Computed values

## Ruddlesden–Popper Ti$_{2}$Sr$_{3}$O$_{7}$ (I4/mmm), [100], [001] shear strain component = +0.75%
r2SCAN meta-GGA results
calculated band gap: 2.3 eV
observed: unstrained Ti2Sr3O7 (I4/mmm): band gap 3.44 eV (powder, 295 K, diffuse reflectance)